DFT results

Crystal  Symmetry  Theory  Average volume per atom [A^3/atom]  measured
trigonal SbI3  -  r2SCAN0  47.0  volume 42.20 Å³/atom (diffraction)
Lu5Si3  P63/mcm  rev-vdW-DF2  22.1  volume 22.35 Å³/atom (diffraction)
LaAl intermetallic  Cmcm  optB86b-vdW  26.0  -
Ti2InC  P63/mmc  r2SCAN0  14.7  -
beta-CdP2  P43212  HSEsol  22.7  volume 23.04 Å³/atom (diffraction)
tetragonal BiOBr  P4/nmm  rev-vdW-DF2  21.3  volume 20.64 Å³/atom (diffraction)
Os  P63/mmc  optB86b-vdW  14.1  volume 13.99 Å³/atom (diffraction)
bismuth magnesium vanadium oxide (BiMg2VO6)  Pnma  HSE06  13.3  -
cubic HgTe  F-43m  vdW-DF2  41.0  volume 33.70 Å³/atom (diffraction)
YCd4O10B3  Cm  PBEsol  11.8  volume 11.94 Å³/atom (293 K, diffraction)
Laves phase CsBi2  Fd-3m  vdW-DF-cx  37.1  -
lanthanum boride (LaB6)  Pm-3m  r2SCANh  10.2  volume 10.26 Å³/atom (diffraction)
B1 YbTe  -  r2SCAN+D4  30.5  volume 32.25 Å³/atom (diffraction)
hcp Zr  -  rev-vdW-DF2  22.9  volume 23.28 Å³/atom (diffraction)
cubic NiO  -  PET-OMATPES (a learned potential that was trained on r2SCAN), at its own relaxed structure and not DFT's  9.2  volume 9.12 Å³/atom (diffraction)
barium neodymium copper oxide (BaNd2CuO5)  P4/mbm  LDA  13.9  volume 14.52 Å³/atom (diffraction)
hafnium silicide (Hf3Si2)  P4/mbm  MS2  17.6  -
ThOSe  P4/nmm  optB86b-vdW  19.0  volume 18.88 Å³/atom (100 K, diffraction)
tetragonal zircon VBiO4  -  HSE06  14.3  volume 14.63 Å³/atom (diffraction)
CdI2-type TiCl2  P-3m1  PBE0  26.6  -
calcium iridium oxide (CaIrO3)  Cmcm  PBE+D3  11.3  volume 11.31 Å³/atom (205 K, diffraction)
Pd2Ga intermetallic  Pnma  r2SCAN+rVV10  14.4  volume 14.43 Å³/atom (295 K, diffraction)
cotunnite-type SnCl2  -  r2SCAN+rVV10  26.2  volume 26.49 Å³/atom (diffraction)
LaCoGe3  I4mm  optB86b-vdW  18.5  volume 18.67 Å³/atom (diffraction)
In4(P2S6)3  P21/c  r2SCAN+rVV10  22.5  volume 22.39 Å³/atom (diffraction)
perovskite MnRbF3  -  B3LYP  15.7  -
SnNb2C MAX phase  -  r2SCAN  15.9  -
Heusler SnMnNi2  -  rVV10  14.1  volume 13.91 Å³/atom (diffraction)
Mn5Si3O12  Ia-3d  RPBE  11.0  volume 10.40 Å³/atom (diffraction)
chalcopyrite-type ZnGeP2  -  optB86b-vdW  20.1  volume 20.05 Å³/atom (diffraction)
trigonal ZrLi2F6  -  BLYP  11.8  volume 11.09 Å³/atom (diffraction)
BiPS4  Ibca  HSEsol  23.6  volume 24.13 Å³/atom (diffraction)